Computed values

According to PET-OMat-S (machine-learned potential), AgBiS (Pnma) has a formation enthalpy of -0.07 eV atom⁻¹.
At the PET-OMat-S+D3(BJ) (machine-learned potential) level, Sb$_{4}$S$_{4}$I$_{3}$Cl (#8) (with the lattice vectors of Sb$_{4}$Se$_{4}$I$_{3}$Cl) shows a minimum optical phonon frequency ω$_{min}$ at the Γ point (imaginary modes negative) of 19.74 1/cm.
According to PBEsol+D3, ordered Mg$_{0.75}$Cd$_{0.25}$S (#65) has a volume per atom of 17.7 Å³/atom.
According to TASK, Zn$_{3}$HgSeTe$_{3}$ (#38) has a harmonic average of the effective mass of holes over crystal directions of 0.240 m_e.
At the DFT-r2SCAN level, Al$_{5}$CuW$_{2}$ (#123) shows a density of 8.120 g/cm³, a mean nearest-neighbour (NN) spacing of 2.659 Å, a unit-cell edge length a of 3.761 Å, a unit-cell edge length c of 8.186 Å and an average distance from the W site to its 12 nearest neighbors of 2.740 Å.
At the DFT-PBEsol level, InZnAuTi (#216) shows a minimum optical phonon frequency ω$_{min}$ at the Γ point (imaginary modes negative) of 98.28 1/cm.
At the DFT-PBEsol level, PrSeF (P4/nmm) shows a G$_{Hill}$ of 44.21 GPa, a Young's modulus (Voigt–Reuss–Hill average) of 113.6 GPa, an elastic tensor component C$_{11}$ of 140.0 GPa, an elastic tensor component C$_{12}$ of 59.30 GPa, an elastic tensor component C$_{13}$ of 67.12 GPa and an elastic tensor component C$_{33}$ of 124.0 GPa.
At the WC level, D022 Pt$_{3}$V (+1.5% [110] uniaxial strain, lateral dimensions fixed) shows a net spin moment of 0.14 μB per atom. Experiment gives unstrained Pt3V (I4/mmm) a saturation moment per atom of 0.025 μB (4.2 K, high-field magnetization to 150 kOe).
At the TASK level, zinc silicon nitride (#160) shows a harmonic average of the effective mass of holes over crystal directions of 0.764 m_e.
At the BEEF-vdW level, AuKSe$_{2}$ (#127) shows a volume per atom of 29.7 Å³/atom. Measurements on it find a volume of 27.16 Å³/atom (diffraction).
According to DFT-HSE06, ZnAuMo (#99) has a formation enthalpy of 0.19 eV atom⁻¹.
At the MACE-MPA-0 (machine-learned potential) level, Hg$_{2}$Pb$_{3}$S$_{3}$Te$_{2}$ (#160) shows a volume per atom of 28.3 Å³/atom.
At the DFT-PBEsol level, V$_{2}$ZrTaN$_{4}$ (#25) shows a formation enthalpy of -1.31 eV atom⁻¹.
According to vdW-DF-cx, solid hydrogen peroxide (HO) (P41212) (at 8 GPa) (remark: without LO-TO splitting) has a highest phonon wavenumber at q = 0 (without LO–TO splitting) of 2662 1/cm.
At the GAM level, barium platinate (#63) shows a formation enthalpy of -1.11 eV atom⁻¹.
At the PBEsol+D3 level, LiNaTeO$_{4}$ (#82) (remark: doubtful: it relaxed to a cell whose proportions differ from the given one's by over 8%) shows a formation enthalpy of -1.45 eV atom⁻¹.
At the DFT-HSE06 level, Ta$_{2}$RbNaS$_{4}$ (#164) shows a calculated band gap of 1.22 eV.
According to OFR2, SnZrFeLiO$_{6}$ (#146) (remark: not the ground state; doubtful: the cell isn't fully relaxed) has a harmonic average of the effective mass of holes over crystal directions of 2.544 m_e, a max. atomic spin moment m$_{s}$ of 4.003 μB and an alloy formation enthalpy from the R3 parent compounds LiFeSn$_{2}$O$_{6}$ and LiFeZr$_{2}$O$_{6}$ of 21.79 meV per atom.
According to DFT-PBEsol, Mg2CdZnTe2Se2 (Pmm2) (remark: doubtful) has a total (electronic + ionic) dielectric constant of 9.5.
According to EAM (force field), CuAu$_{3}$ (#123) (remark: without LO-TO splitting) has a highest phonon wavenumber at q = 0 (without LO–TO splitting) of 179 1/cm.
According to DFT (LDA), Al$_{3}$AgSc$_{4}$ (#139) has a density of states within about 0.2 eV of the Fermi energy of 0.692 states/eV per atom.
According to optB86b-vdW, In4AsSb3 (Amm2) has a volume per atom of 33.9 Å³/atom.
According to DFT-r2SCAN, ordered Mg$_{0.25}$Hg$_{0.75}$S (#115) has a harmonic average of the effective mass of holes over crystal directions of 0.223 m_e.
According to DFT-PBEsol, B$_{2}$PSb (#160) has a formation enthalpy of 0.12 eV atom⁻¹.